Calculated properties

CN2Nb2Ta [Pm] was studied in PET-OMAD-S (machine-learned potential), where its formation enthalpy equals -0.96 eV atom⁻¹.
Within rSCAN, the STe2Zn3 (11-20) surface [P3m1] (film thickness 8.3 Å) is found to have a computed band gap of 2.29 eV.
The (001) surface of TiGe2O6 [C2] (5.9 Å film) was studied in PBE+U, where its electron affinity equals 4.82 eV.
Within DFT (PBE), Al2N5Sc2Y [Immm] is found to have a volume of 11.2 Å³ per atom.
Na5CoSO2 [P4/mmm] was studied in DFT (PBE), where its unit-cell parameter a equals 4.630 Å and its c-axis lattice parameter equals 8.030 Å. When it is measured, a = 4.598, c = 8.056 Å (diffraction).
Within PBE+D3(BJ), the wurtzite silicon carbide (11-20) surface (H-passivated thin film, t = 6.2 Å) is found to have an ionization energy of 5.29 eV.
Within WC, N2NbZr [Pmma] is found to have a N(E) within ~0.4 eV of E_F of 0.397 states/eV per atom.
InN2Sc [R-3m] was studied in DFT (PBEsol), where its computed direct band gap equals 2.520 eV.
the tetragonal scheelite BVO (001) surface (film thickness 8.7 Å) was studied in DFT (PBEsol), where its electron affinity equals 5.27 eV.
Within HSE06 hybrid DFT, a freestanding sheet of BiSbTe3 [R3m] (number of layers: 1) (remark: doubtful) is found to have an electron affinity of 4.13 eV.
AuIn4Mn [I422] was studied in DFT (PBE), where its net magnetic moment μ equals 0.57 μ_B/atom.
The Ga(Ta) defect (site 2 of 2) in TaC (tantalum monocarbide) [P6_3mc] (substitution level 1/16) was studied in DFT (PBE), where its N(E) within ~0.4 eV of E_F equals 0.423 states/eV per atom.
Within HSE06@PBE, a sheet of BN [P-6m2] (3 layers) is found to have an ionization energy of 6.59 eV.
Within DFT-LDA, C5Si3Ta2 [P3m1] is found to have a N(E) within ~0.4 eV of E_F of 0.230 states/eV per atom.
Within PET-OMAD-S (machine-learned potential), TaSiC2 [P3m1] is found to have a C44 of 49.17 GPa, a Poisson's ratio ν_H in the Hill approximation of 0.325, a polycrystalline longitudinal sound velocity of 6.333 km s⁻¹, a polycrystalline transverse sound velocity of 3.225 km s⁻¹ and a Θ_D (elastic) of 467.2 K.
Within HSE06 hybrid DFT, the (110) surface of diamond-cubic Ge [Fd-3m] (18.3 Å film, hydrogen-capped) is found to have an ionization energy of 4.67 eV.
Within PET-OMat-S (machine-learned potential), Ca3In4La [I-4m2] is found to have a polycrystalline transverse sound velocity of 2.053 km s⁻¹ and a Θ_D (elastic) of 219.7 K.
A (001)-oriented surface of CoP (cobalt monophosphide) [Pnma] (film thickness 10.9 Å) was studied in DFT (PBE), where its work function φ equals 4.80 eV.
A neutral C vacancy (next to 1 Si) in Pt2Si3C3Sn2 [P3m1] (40-atom cell) was studied in r2SCAN+SOC, where its N(E) within ~0.4 eV of E_F equals 0.196 states/eV per atom.
B2O3 [R-3c] was studied in rev-vdW-DF2, where its volume equals 10.0 Å³ per atom. In the lab, B2O3 (P3121) shows a volume of 9.05 Å³/atom (diffraction).
Within DFT (PBEsol), the Sn(Al) defect in CsAlO2 (cesium aluminate) [Fd-3m] (substitution level 1/8) is found to have a net spin magnetic moment per cell of 0.927 Bohr magnetons and a maximum local spin moment of 0.203 Bohr magnetons.
Within HSE06@PBE, the (010) surface of HfO2 [Pca21] (5.1 Å film) is found to have a computed band gap of 5.17 eV. In experiments on HfO2 (phase not stated), the band gap is 6.0 eV (gate oxide).
Within HSE06@PBE, the (0001) surface of GaAlO3 [R-3] (8.9 Å film) is found to have an electron affinity of 2.65 eV.
The V(Cu)^0 defect in NiAs-type CuSn [P6_3/mmc] (32-atom supercell) was studied in DFT-LDA, where its N(E) within ~0.4 eV of E_F equals 0.316 states/eV per atom.
the O4TiV (100) surface [P-42_1m] (film thickness 6.8 Å) was studied in DFT (PBEsol), where its average nearest-neighbour interatomic distance equals 1.823 Å, its separation of the film's two opposite outermost atomic planes equals 6.464 Å and its shortest interatomic distance d_min equals 1.746 Å.
Within PET-OMAD-S (machine-learned potential), a freestanding sheet of GeP6Si5 is found to have an alloy formation energy referenced to the corresponding GeP and SiP sheets of 3.614 meV per atom.
Within PBE+D3(BJ), CGe3 [P3m1] (remark: doubtful) is found to have a N(E) within ~0.4 eV of E_F of 0.154 states/eV per atom.
Within r2SCAN meta-GGA, the V(Hf)^0 defect (site 2 of 2) in C4Hf3Nb [R-3m] (32-atom supercell, referenced to the pure elements) is found to have a ΔE_f of 9.21 eV.
The (110) surface of zinc-blende SiGe [F-43m] (7.8 Å film, hydrogen-capped) was studied in r2SCAN meta-GGA, where its ionization energy equals 4.74 eV.
The Ba(Sr) defect in Be3O4Sr [P-62c] (substitution level 1/6) was studied in HSE06@PBE, where its computed largest eigenvalue gap in the neighborhood of the Fermi level equals 5.675 eV and its computed occupied-unoccupied gap equals 5.675 eV.
the α-PbO2-type titania (010) surface (film thickness 5.6 Å) was studied in DFT (PBEsol) (remark: doubtful: it includes the strain energy of another functional's geometry), where its surface energy equals 0.98 J m⁻². In the lab, TiO2 (rutile, P42/mnm) shows a mean surface energy of 2.2 J/m² (anhydrous surface).
The V(Ti)^0 defect (site 2 of 2) in Hf2N5NbTi2 [R3m] (40-atom supercell, referenced to the pure elements) was studied in r2SCAN meta-GGA, where its ΔE_f equals 2.49 eV.